| crystal | space group | system | observed | functional | remark | result |
|---|---|---|---|---|---|---|
| MoP | I41md | - | MoP (P-6m2): band gap = 0 eV (a metal, no gap) | PBEsol | - | calculated band gap 0.00 eV |
| rock-salt FNa | Fm-3m | - | - | PBE | - | reciprocal of the direction-averaged inverse hole effective mass 2.412 m0 |
| cubic perovskite BaF3Li | - | +2% uniaxial deformation along [001] | - | PBEsol | - | strain energy 1.453 meV atom⁻¹; applied uniaxial stress (σ > 0 for tension) 2.217 GPa |
| Co2Si2Zr | I4/mmm | at 5 GPa | - | PBEsol | - | bulk modulus 222 GPa |
| FLi | - | at 12 GPa | - | PBEsol | doubtful | reciprocal of the direction-averaged inverse hole effective mass 2.200 m0 |
| RbK3H4 | Pm-3m | - | - | PBEsol | - | mass density 1.857 g/cm³; mean nearest-neighbor separation 2.849 angstrom; lattice parameter along the a axis 5.697 angstrom; average distance from K to its 6 nearest neighbors 2.849 angstrom; average distance from Rb to its 6 nearest neighbors 2.849 angstrom |
| AsB2Sb | P-4m2 | - | - | PBE | - | lowest optical phonon frequency at Γ (imaginary shown as negative) 156.4 cm-1 |
| cubic AsB | F-43m | +2.4% uniaxial deformation along [111] | unstrained AsB (cubic, F-43m): a = 4.777 Å (298 K); unstrained AsB (zincblende, F-43m): density = 5.22 g/cm³ (300 K) | PBEsol | - | lattice parameter along the a axis 4.809 angstrom; mass density 5.123 g/cm³; mean nearest-neighbor separation 2.074 angstrom; minimum first-shell coordination distance d_min of B 2.074 angstrom; maximum distance from B to its first-shell neighbors 2.107 angstrom; strain averaged over the two transverse directions -0.237 % |
| AlB2-type B2Sc | - | - | resistivity = 55 μΩ cm (293 K, approximate, read from a figure) | PBEsol | - | phonon-limited in-plane resistivity ρ_ab at 300 K 7.458 μΩ·cm; phonon-limited resistivity along the c axis at 300 K 8.712 μΩ·cm; electron-phonon interaction constant lambda 0.303; electron mean free path λ (300 K) 13.80 nm |
| AlBN2 | P-4m2 | - | - | PBEsol | - | Debye temperature from elastic constants 1193 K |
| BrFK2 | P4/mmm | - | - | LDA | - | calculated band gap 4.62 eV |
| MgAuSb | F-43m | - | - | PET-OMAD-S (machine-learned potential) | - | bulk modulus 70 GPa |
| AgCuSn2 | P-3m1 | - | - | SevenNet-0 (machine-learned potential) | - | Voigt–Reuss–Hill shear modulus 11.12 GPa; Young's modulus E in the Hill approximation 31.50 GPa; C11 83.21 GPa; C12 69.33 GPa; C13 47.76 GPa; C33 79.39 GPa |
| L12 Pt3Ti | - | - | - | r2SCAN | doubtful | density of states within about 0.2 eV of the Fermi energy 0.327 states/eV per atom |
| rock-salt NSc | - | at 1.5 GPa | NSc (Fm-3m): highest zone-centre phonon = 340.7 cm⁻¹ (film, spectroscopic ellipsometry) | PET-OMAD-S (machine-learned potential) | without LO-TO splitting | highest-frequency Γ mode without LO–TO splitting 344 cm-1 |
| Al2RhTi | P-6m2 | - | - | r2SCAN | without LO-TO splitting | highest-frequency Γ mode without LO–TO splitting 348 cm-1 |
| AlLaO3 | P-6m2 | - | AlLaO3 (perovskite, R-3c): formation enthalpy = -1801.6 kJ/mol (298 K) | LDA | - | formation energy per atom -3.07 eV/atom |
| ω-Ti | - | - | - | PBEsol | without LO-TO splitting | highest-frequency Γ mode without LO–TO splitting 224 cm-1 |
| hexagonal B2Mg | - | - | volume = 9.68 Å³/atom (diffraction) | PET-OMAD-S (machine-learned potential) | - | cell volume per atom 9.5 Å3/atom |
| Heusler LuNi2Sn | Fm-3m | - | volume = 15.97 Å³/atom (diffraction) | PBEsol | - | cell volume per atom 15.7 Å3/atom |
| Al2GaNP2 | I-4m2 | - | - | WC | - | average electron effective mass 0.12 m0 |
| BMg2Ni3 | R-3m | - | - | r2SCAN | - | bulk modulus 152 GPa |
| Al2PSb | P-4m2 | at 4 GPa | - | PET-OMAD-S+D3(BJ) (machine-learned potential) | - | cell volume per atom 22.5 Å3/atom |
| B1 InN | - | - | InN (P63mc): volume = 15.39 Å³/atom (diffraction) | WC | - | cell volume per atom 12.5 Å3/atom |